compound & symmetry & case & lab value & functional & result \\
\hline
IrRh & P-3m1 & on the lattice of IrPt & - & PBE & near-Fermi-level density of states (DOS, window half-width ≈ 0.2 eV) 1.543 states/eV per atom \\
stishovite (silica) & - & under uniaxial strain of +1.5% in the [110] direction & unstrained SiO2 (P42/mnm): optical gap = 8.75 eV (single crystal, 290 K, optical absorption threshold) & PBEsol & calculated E_gap 5.18 eV \\
In2AlSb3 & P3m1 & - & - & PBE & lowest optical phonon frequency at Γ (imaginary shown as negative) 23.34 cm-1 \\
B2NSb & Amm2, No. 38 & - & - & PBE+D3(BJ) & volume per atom 13.6 Å³ per atom \\